{"compound": "ordered Hg0.5Mg0.5Se", "space_group": "P3m1", "method": "r2SCAN meta-GGA", "volume per atom [Å³/atom]": 27.9}
{"compound": "IrAl2", "space_group": "P4/mmm", "method": "DFT (PBE)", "volume per atom [Å³/atom]": 17.2}
{"compound": "ordered Sn0.125Ge0.125Si0.75", "space_group": "R3m", "method": "GFN1-xTB (tight binding)", "volume per atom [Å³/atom]": 23.2}
{"compound": "CdZnSn2O6", "space_group": "R3", "system": "biaxially strained by -2.25% in the (10-10) plane", "method": "DFT (PBEsol)", "volume per atom [Å³/atom]": 11.9}
{"compound": "GaB5N4P2", "space_group": "Cm", "system": "at 2 GPa", "method": "GFN1-xTB (tight binding)", "volume per atom [Å³/atom]": 11.1}
{"compound": "ZrN", "space_group": "Fm-3m", "system": "at 9 gigapascals", "method": "revPBE", "volume per atom [Å³/atom]": 11.9, "lab value": "ZrN (Fm-3m) at ambient pressure: volume 11.99 Å³/atom (diffraction)"}
{"compound": "ordered ZnS0.75Te0.25", "space_group": "Cm", "system": "biaxially strained by -2% in the (001) plane", "method": "SevenNet-0 (machine-learned potential)", "volume per atom [Å³/atom]": 22.1}
{"compound": "YSnGe", "space_group": "Cmcm", "method": "DFT-LDA", "volume per atom [Å³/atom]": 22.3}
{"compound": "ScLuO3", "space_group": "P3m1", "system": "+0.8% biaxial strain in the (0001) plane", "method": "DFT-LDA", "volume per atom [Å³/atom]": 11.4}
{"compound": "InGa4AlSb6", "space_group": "P3m1", "method": "SevenNet-l3i5 (machine-learned potential)", "volume per atom [Å³/atom]": 31.1}
{"compound": "TiMo2Co2Si3", "space_group": "Cmcm", "system": "at 2 gigapascals", "method": "DFT (PBE)", "volume per atom [Å³/atom]": 13.2}
{"compound": "CsTlBrF2", "space_group": "Imm2", "system": "under uniaxial strain of -1% in the [001] direction", "method": "DFT (PBE)", "volume per atom [Å³/atom]": 29.3}
{"compound": "cubic Laves phase CaAl2", "method": "DFT (PBE)", "volume per atom [Å³/atom]": 21.5, "lab value": "volume 21.49 Å³/atom (diffraction)"}
{"compound": "α-Zn3P2", "space_group": "P42/nmc", "method": "DFT (PBE)", "volume per atom [Å³/atom]": 18.8, "lab value": "volume 18.59 Å³/atom (diffraction)"}
{"compound": "Cd2SiO4", "space_group": "I4/mmm", "method": "DFT (PBE)", "volume per atom [Å³/atom]": 10.9}
{"compound": "cubic perovskite NaMgF3", "method": "DFT (PBEsol)", "volume per atom [Å³/atom]": 12.0, "lab value": "NaMgF3 (Pnma): volume 11.31 Å³/atom (diffraction)"}